CoNi4 in I4/mmm / DFT (LDA) / formation energy from the elements: 0.00 eV atom⁻¹
TaW$_3$Mo$_4$Ru$_4$Pt$_4$ in Immm, -4.5% (001) biaxial strain, out-of-plane dimension fixed / DFT-r2SCAN / density of states within about 0.4 eV of the Fermi energy: 0.577 states/eV per atom / half-trace of the in-plane stress tensor (compression negative): -39.66 GPa
Ti$_2$Pd$_2$AlSb in Ama2, pressure: 2.5 GPa / DFT-HSE06 / calculated lowest direct band-gap energy E$_{dir}$: 0.983 eV
corundum-type indium oxide in R$\bar{3}$c, -3% strain applied along the [1$\bar{1}$00] axis / EV93 / calculated lowest direct band-gap energy E$_{dir}$: 1.670 eV; vs experiment: unstrained In2O3 (cubic bixbyite, Ia-3): optical gap = 3.75 eV
GaSb$_3$S$_3$Te$_3$ in Pm, uniaxial [010] strain of -1.5%, laterally clamped / MS-B86bl / R at 589 nm: 55.29 % / n at 589 nm: 4.524 / optical extinction coefficient at a wavelength of 589 nm: 3.155 / n at 193 nm: 1.271 / optical extinction coefficient at a wavelength of 193 nm: 1.782
diyttrium carbide electride, +1.5% (10$\bar{1}$0) biaxial strain, out-of-plane dimension fixed / DFT-r2SCAN / mean nearest-neighbour distance: 2.489 angstrom / shortest C nearest-neighbour distance: 2.489 angstrom / maximum distance from C to its first-shell neighbors: 2.508 angstrom
NaLiInGaS$_4$ in P1 / DFT-PBEsol / electron band mass: 0.32 m_0
Ti$_5$Si in R32, pressure: 5 GPa / DFT-r2SCAN / unit-cell parameter a: 4.968 angstrom / unit-cell edge length c: 13.14 angstrom / calculated density: 4.742 g cm⁻³ / mean nearest-neighbour distance: 2.697 angstrom / shortest Si nearest-neighbour distance: 2.670 angstrom / maximum distance from Si to its first-shell neighbors: 2.876 angstrom
Sc$_4$Rh$_8$Zn$_2$AlGa in I4/mmm / PET-OMat-S (machine-learned potential) / incompressibility: 152 GPa
Ti$_3$Fe$_4$Ga in P4/mmm / DFT-r2SCAN / R at 589 nm: 55.72 % / n at 193 nm: 1.070
CaNiO in P4$_2$/mmc / DFT (LDA) / incompressibility: 117 GPa
Al$_4$Fe$_2$IrRh in P4/mmm / DFT-PBEsol / formation energy from the elements: -0.70 eV atom⁻¹
DyAgCu$_4$ in F$\bar{4}$3m, +2% biaxial strain parallel to (111) / DFT-PBEsol / calculated VBM–CBM gap: 0.00 eV
HfTiVTa₂C₅ in Pm, monoclinic, +0.8% (001) biaxial strain / DFT-HSE06 / density of states within about 0.4 eV of the Fermi energy: 0.240 states/eV per atom / strain-induced change in total energy: 2.635 meV per atom / half-trace of the in-plane stress tensor (compression negative): 4.853 GPa
Ge9C in I-4 / DFT-r2SCAN / volume per atom: 20.2 Å³/atom
NbTi2O6 in P312 / HLE17 (remark: doubtful: the cells may be in different spin or electronic states, so their differences needn't come from the stated change) / density of states within about 0.2 eV of the Fermi energy: 0.757 states/eV per atom
Fe$_5$CoPt$_6$ in Immm / EAM (force field) / volume per atom: 12.8 Å³/atom
YCoGa5 in P4/mmm / BEEF-vdW / volume per atom: 17.7 Å³/atom
Zr3PdNiCuAl3 in P-6, -0.75% biaxial strain in the (11-20) plane / DFT-r2SCAN / density of states within about 0.2 eV of the Fermi energy: 0.531 states/eV per atom / strain-induced change in total energy: 1.287 meV per atom / half-trace of the in-plane stress tensor (compression negative): -1.704 GPa
ZrCrSb in Pnma / mBEEF / net magnetization: 0.00 μ_B/atom
Ni$_8$AuInSn$_2$ in P3m1, pressure: 16 GPa / DFT-PBEsol / density of states within about 0.4 eV of the Fermi energy: 0.744 states/eV per atom
Ti$_3$NbO$_8$ in Cmmm / DFT-r2SCAN / density of states within about 0.4 eV of the Fermi energy: 0.563 states/eV per atom / spin polarisation near the Fermi level: 72.78 % / largest local magnetic moment (spin contribution): 0.208 μB
CaNaAuGeS$_4$ in C2, -4.5% biaxial strain parallel to (010) / DFT-HSE06 / calculated VBM–CBM gap: 2.54 eV
niobium diselenide in P6$_3$mc, -1% strain applied along the [11$\bar{2}$0] axis / BEEF-vdW / density of states within about 0.4 eV of the Fermi energy: 0.743 states/eV per atom
Ti$_3$Pd$_5$ in P4/mmm, pressure: 10 GPa / r²SCAN+SOC / density of states within about 0.2 eV of the Fermi energy: 0.600 states/eV per atom
CaHgPH in R$\bar{3}$m / DFT-r2SCAN (remark: without LO-TO splitting) / top zone-centre optical mode: 1185 1/cm
Ir2TiCuAl2 in P4mm / PET-OMat-S (machine-learned potential) / isotropic shear modulus μ (Hill approximation): 77.52 GPa / Hill-averaged Young's modulus: 200.5 GPa / single-crystal elastic constant C11: 255.5 GPa / single-crystal elastic constant C12: 110.8 GPa / single-crystal elastic constant C13: 133.7 GPa / single-crystal elastic constant C33: 193.7 GPa
C$_{14}$H$_6$Br$_2$O$_2$ in P$\bar{1}$, pressure: 8 GPa / HSE06+D3(BJ) (remark: doubtful: the cell isn't fully relaxed) / electron band mass: 1.46 m_0
BaZn$_2$O$_3$ in Immm / WC / electron band mass: 0.29 m_0
C₁₀H₁₀AuN₂Se₈ in P-1 / rVV10 / lowest optical phonon frequency at Γ (imaginary shown as negative): 22.52 1/cm
ZrRh$_2$Ga in Fm$\bar{3}$m / DFT (LDA) / calculated VBM–CBM gap: 0.00 eV
triclinic CuWO4 in P-1 / PET-OMAD-S (machine-learned potential) / volume per atom: 11.0 Å³/atom; vs experiment: volume = 11.02 Å³/atom (diffraction)